Calculated properties

## PtAuSn₂ [#164]
PET-OMat-S (machine-learned potential) results
bulk modulus B0: 91 GPa

## delta-MoN [P63mc], -3% biaxial strain in the (0001) plane
DFT-LDA results
atomic volume: 9.3 Å³ per atom
measured: unstrained MoN (P63mc): volume 10.01 Å³/atom (diffraction)

## MoReP₂Cl₂ [#8]
DFT-LDA results
mean density of states in a window of roughly ±0.2 eV centred on EF: 0.481 states/eV per atom

## Fe3Mn2Ni [P4/mmm]
GGA-PBEsol results
atomic volume: 10.7 Å³ per atom

## caesium dihydrogen arsenate [#11]
GGA-PBE results
cell parameter a: 5.191 Å
unit-cell edge length b: 6.641 Å
lattice parameter c: 8.175 Å
density: 3.381 g cm⁻³
nearest-neighbor distance averaged over all atoms: 1.514 Å
angle β between the conventional lattice vectors a and c: 107.4 °
measured: CsH2AsO4 (I-42d): density 3.53 g/cm³ (single crystal)

## CdSeO4 [Cmcm], +2.25% uniaxial strain along [100]
GGA-PBE results
atomic volume: 15.2 Å³ per atom

## zirconium titanate [#119], -1.5% uniaxial strain along [001]
rigid-ion Morse (force field) results
remark: without LO-TO splitting
highest Γ-point phonon frequency: 936 cm-1
measured: unstrained ZrTiO4 (zirconium titanate, Zr/Ti disordered, Pbcn): highest zone-centre phonon 790 cm⁻¹ (powder, Raman spectroscopy)

## SiGe [#156]
GFN1-xTB (tight binding) results
atomic volume: 23.0 Å³ per atom

## Cd₃Mg₃S₅Se [#25]
GGA-PBEsol results
electron effective mass: 0.25 mₑ

## Bi8Te9 [R-3m]
PBE+D4 results
calculated band gap: 0.00 eV

## D023 hafnium trialuminide, -1% uniaxial strain along [001]
GGA-PBE results
calculated band gap: 0.00 eV
measured: unstrained HfAl3 (I4/mmm): band gap 0 eV (metallic, no gap)

## CrPSe₄, two-dimensional (2D) nanosheet, -1.2% biaxial strain in its plane
GGA-PBEsol results
VBM depth below vacuum: 5.09 eV

## Bi₂RuFeO₆ [#12], at 4.5 GPa
HSE03 results
maximum local spin moment: 4.179 μB

## KLaMoO₄ [#129]
GGA-PBEsol results
density: 5.531 g cm⁻³
nearest-neighbor distance averaged over all atoms: 2.127 Å
cell parameter a: 3.973 Å
lattice parameter c: 12.85 Å
mean bond length between the Mo site and its 5 nearest neighbours: 1.966 Å

## Cs₄Au₆S₅ [#157], +3% biaxial strain in the (0001) plane
PBEsol+D3(BJ) results
remark: doubtful: it relaxed to a cell whose proportions differ from the given one's by over 8%
atomic volume: 27.4 Å³ per atom
measured: unstrained Cs4Au6S5 (P31m): volume 32.04 Å³/atom (diffraction)

## Ga₃Se₂S, two-dimensional (2D) nanosheet, -1.5% biaxial strain in its plane
GGA-PBE results
strain-induced change in total energy: 4.527 meV/atom
mean in-plane 2D stress (positive = tensile): -1.457 N/m

## SnSSe, two-dimensional (2D) nanosheet, +0.75% uniaxial strain in its plane, at right angles to a shortest lattice vector
MS2 results
VBM depth below vacuum: 6.36 eV

## ZnB₄Sn [#47]
GGA-PBEsol results
cell parameter a: 3.092 Å
unit-cell edge length b: 3.769 Å
lattice parameter c: 5.364 Å
density: 6.039 g cm⁻³
nearest-neighbor distance averaged over all atoms: 2.036 Å
minimum distance from Sn to its nearest neighbors: 2.608 Å

## In₃Ga₅P₈ [#6]
HSE06@PBE results
calculated band gap: 1.90 eV

## Ba₃InFeO₆ [#167]
r²SCAN results
net spin moment: 0.00 μB/atom

## CrCoSb₄ [#10]
PET-OMat-S (machine-learned potential) results
Hill-averaged shear modulus GH: 45.60 GPa
Young's modulus (Voigt–Reuss–Hill average): 108.4 GPa
νH: 0.188
speed of sound (longitudinal, polycrystalline): 3.914 km s⁻¹
polycrystalline transverse sound velocity: 2.426 km s⁻¹
θD from the mean sound velocity: 287.0 K

## ZrSn₂GeO₈ [#82]
GGA-PBEsol results
calculated min. direct gap: 1.906 eV

## GaVC₂ [#186]
RPBE results
lowest zone-center optical phonon frequency (negative if imaginary): 78.58 cm-1

## CdSn₃Te₄ [#221]
GGA-PBE results
calculated band gap: 0.00 eV
measured: CdSn3Te4 (rock salt, Fm-3m): optical gap 0.8 eV (film, direct, optical transmittance)

## TiNbO4 [Pmn21]
GGA-PBE results
atomic volume: 11.4 Å³ per atom

## WMoO6 [P21/m], -3% uniaxial strain along [001]
GGA-PBE results
directionally averaged hole effective mass (harmonic mean): 1.738 mₑ

## BaSrSn₂S₆ [#187]
MACE-MPA-0 (machine-learned potential) results
formation energy: -0.97 eV atom⁻¹

## Bi₅SbSeTe₈, two-dimensional (2D) nanosheet
r²SCAN results
VBM depth below vacuum: 5.43 eV

## parkerite-type Pd₃Bi₂Se₂
PET-OMat-S (machine-learned potential) results
atomic volume: 22.4 Å³ per atom

## BaMg₂Bi₂ [#164]
GGA-PBEsol results
formation energy: -0.64 eV atom⁻¹

## Fe3TlSe3 [P63/m], spins ferromagnetic
GGA-PBE results
atomic volume: 20.8 Å³ per atom

## MnCoSb₄ [#10], -2% uniaxial strain along [100]
GGA-PBEsol results
cell parameter a: 5.568 Å
unit-cell edge length b: 3.349 Å
lattice parameter c: 6.495 Å
density: 8.239 g cm⁻³
nearest-neighbor distance averaged over all atoms: 2.527 Å
minimum distance from Mn to its nearest neighbors: 2.579 Å